Calculated properties

With PET-OMat-S (machine-learned potential), we obtain for Zr₅SiN₈ (space group I4̄) a volume of 14 A^3/atom.

Calculations on IrNbGe (space group Pnma) ((001) plane strained biaxially by +1.5%) with PBE yield a volume of 16 A^3/atom. Experiment gives unstrained IrNbGe (Pnma) a volume of 15.52 Å³/atom (diffraction).

Calculations on GeSi₂O₆ (space group C222) ((001) plane strained biaxially by +1%) with PBE yield a volume of 15 A^3/atom.

Calculations on WNbCo6 (space group P4/mmm) with PET-MAD-S 1.6 (machine-learned potential) yield a volume of 11 A^3/atom.

With r2SCAN, we obtain for cubic barium metastannate (space group Pm3̄m) ((111) plane strained biaxially by +3%) a volume of 15 A^3/atom. In the lab, unstrained BaSnO3 (Pm-3m) shows a volume of 13.87 Å³/atom (diffraction).

With PET-OMat-S (machine-learned potential), we obtain for Ge₂BiSbS₅ (space group Cm) (uniaxial [001] strain of -1.5%) a volume of 25 A^3/atom.

With SevenNet-0 (machine-learned potential), we obtain for NiNbSi (space group F4̄3m) a volume of 15 A^3/atom.

Calculations on aluminum orthoniobate (AlNbO₄) (space group P4̄m2) (pressure: 5 GPa) with PET-OMAD-S (machine-learned potential) yield a volume of 10 A^3/atom.

Calculations on GaSbSeTe₂ (space group R3m) with LDA yield a volume of 27 A^3/atom.

With MACE-MPA-0 (machine-learned potential), we obtain for Ga₂CoFe (space group P4/mmm) (uniaxial [110] strain of -3.6%) a volume of 12 A^3/atom.

Calculations on PtSr₂TeO₆ (space group I4/m) with PBEsol yield a volume of 14 A^3/atom.

Calculations on In₂MgLi (space group F4̄3m) (pressure: 1.5 GPa) with PBEsol yield a volume of 21 A^3/atom.